Computed values

With HSE, we obtain for Bi2MgO6 (P321) a computed direct gap E_g^dir of 0.54 eV. When Bi2MgO6 (P42/mnm) is measured, the optical gap is 1.8 eV (at an unstated temperature, on a degenerate n-type polycrystal).

With r²SCAN, we obtain for tetragonal Mg₃ZnTe₄(102) surface (I4̄2m) an E_vac − E_VBM of 5.91 eV.

Calculations on tetragonal AgCu₁₅InB₁₅S₃₂(101) surface (P4̄) with r²SCAN yield a surface energy of 0.38 J m-2.

Calculations on Nd3Ni3Sb4 (I-43d) with r²SCAN yield a ΔE_f of -0.88 eV per atom.

With r²SCAN, we obtain for orthorhombic Y₂BiInS₆(110) surface (Ibca) a surface energy of 0.51 J m-2.

With r2SCAN, without spin-orbit coupling, we obtain for Mg3Be8Al6Ge2N16 (P-3m1) an electron effective mass of 0.39 m₀.

Calculations on triclinic PbHg₃₀Be₈TcSe₄₀ (P1) with r2SCAN+rVV10 (remark: the magnetic order is undecided) yield a maximum local magnetic moment of 3.26 Bohr magnetons, a saturation magnetic polarisation J_s of 0.03 T and an energy change from FM to the most stable non-FM ordering of -1 meV per magnetic atom.

With r²SCAN, we obtain for orthorhombic NbW₂B₃ (Cmcm) a V/N of 10.7 Å3/atom.

Calculations on BaNb2O4 (Cmm2) with r2SCANh yield a computed bandgap energy of 1.28 eV.

With r²SCAN, we obtain for a dilute O solute in Sc6Hf6Ti4C11 (R-3m) a solution energy of O on the C site of -6.97 eV, a solution energy of O on the C site at saturation of -0.12 eV and an O_C defect relaxation volume ΔV_rel of -4.9 Å3.

Calculations on monoclinic PbGe₁₂Si₁₁O₄₈ (C2) with r²SCAN yield a V/N of 13.2 Å3/atom.

With r²SCAN, we obtain for Cu2Ti5O11 (P-1) a shear modulus of 30 GPa and an elastic modulus of 79 GPa.

With r²SCAN, we obtain for tetragonal CaFe₂Si₂ (I4/mmm) a shear modulus of 67 GPa and an elastic modulus of 162 GPa.

Calculations on Li3YN2 (Ia-3) with HSE yield a computed direct gap E_g^dir of 3.33 eV.

Calculations on monoclinic OsSi₂ (C2/m) with r²SCAN yield a compression modulus of 219 GPa.

Calculations on γ′-V₂O₅ (Pnma) with r²SCAN yield a compression modulus of 30 GPa. Experiment gives V2O5 (Pmmn) a bulk modulus of 50 GPa.

Calculations on CaAl4SiN6 (P21) with r²SCAN yield a compression modulus of 190 GPa.

Calculations on trigonal Ca₉Sc₂O₁₂(022̄1) surface (P3̄m1) with r²SCAN (remark: may be polar) yield a surface energy of 1.23 J m-2.

Calculations on hexagonal Hg₃Ti₆N₄ (P6₃/mmc) with r²SCAN yield a ΔE_f of -1.28 eV per atom.

With a learned potential, on slabs that it relaxed and DFT didn't, we obtain for trigonal Ta₃V₁₄S₃₂ (P3̄m1) a Wulff-averaged surface energy from slabs optimized by a machine learning interatomic potential without DFT relaxation of 0.54 J m-2, a surface area share of the dominant form in the equilibrium morphology (slabs relaxed by ML potential, not DFT) of 31 %, a flatness of the Wulff construction from slabs optimized with a machine-learned interatomic potential and not with DFT of 1.58, an elongation of the Wulff polyhedron based on surface slabs relaxed by a machine-learned force field instead of DFT of 1 and a Wulff shape sphericity (MLIP-relaxed slabs, no DFT relaxation) of 0.90.

With r2SCAN+rVV10, we obtain for monoclinic Sr₃Bi₄O₉ (P2₁/m) a magnetic moment of 0.00 μB/atom.

Calculations on alpha-BiB₃O₆ (C2) with r²SCAN yield a computed bandgap energy of 4.42 eV. When BiB3O6 (C2) is measured, the band gap is 4.55 eV (single crystal).

Calculations on rhombohedral CoBe₃Zn₂ (R3̄m) with r²SCAN yield a magnetic moment of 0.00 μB/atom.

Calculations on the (111) surface of fluorite-type PtAl2 (Fm-3m) with the study of adsorption in BEEF-vdW (on RPBE's structures) yield a BEEF-vdW ensemble spread of the H* binding energy of 0.10 eV, a Bayesian error estimate for the CO adsorption energy (BEEF-vdW) of 0.29 eV and a BEEF-vdW ensemble spread of the difference between the H* and CO* binding energies of 0.22 eV.